DFT-LDA predicts that CdZnSiO₄ (Imma) has a theoretical minimum vertical band gap of 1.319 eV.

DFT (PBEsol) predicts that Pb₂TiSnO₆ (I4mm) (remark: without LO-TO splitting) has a maximum zone-center phonon frequency (no LO-TO splitting) of 780 1/cm.

DFT (PBEsol) predicts that rutile TaO2 (P42/mnm) has a cell volume per atom of 11.7 Å³/atom. When TaO2 (I41/a) is measured, the volume is 11.31 Å³/atom (diffraction).

DFT (PBE) predicts that In₂Al₂S₅O (C2) (-2% uniaxial strain along [100]) has an orientationally averaged effective hole mass (harmonic average) of 0.520 mₑ.

DFT (PBEsol) gives MgSc₂ZrO₆ (P2₁/c) a cell volume per atom of 11.0 Å³/atom.

revPBE predicts that Al (-2% uniaxial strain along [111]) has a DOS within ~0.2 eV of E_F of 0.382 states/eV per atom and a mean carrier speed at the Fermi energy of 14.87 10⁵ m/s.

rev-vdW-DF2 gives 1T-WS₂ (P3̄m1) (at 0.5 GPa) a ρ of 7.765 g/cm3, an average nearest-neighbor distance of 2.428 Å and a minimum W–neighbor distance d_min of 2.428 Å. As measured, WS2 (tungstenite, hexagonal, P63/mmc) at ambient pressure has a density of 7.5 g/cm³ (283 K).

DFT (PBE) gives V₂WMoSe₈ (P6̄m2) (on the lattice of V2WMoS8) a DOS within ~0.4 eV of E_F of 0.350 states/eV per atom, a spin polarisation in the vicinity of the Fermi level of -11.73 % and a largest local magnetic moment (spin contribution) of 0.795 μB.

DFT (PBE) gives ErCo₆Ni₆B₆ (R3̄m) a cell volume per atom of 9.9 Å³/atom.

PBEsol+U gives KLaTi2O6 (I-42m) (+1% uniaxial strain along [001]) a cell volume per atom of 12.0 Å³/atom.

DFT (PBEsol) gives Pb₂ZrHfO₆ (P4/mmm) (on the lattice of Pb2ZrTiO6) a theoretical bandgap of 2.31 eV.

DFT (PBEsol) gives Sc₅GaN₆ (C2/m) a heat of formation of -1.75 eV/atom.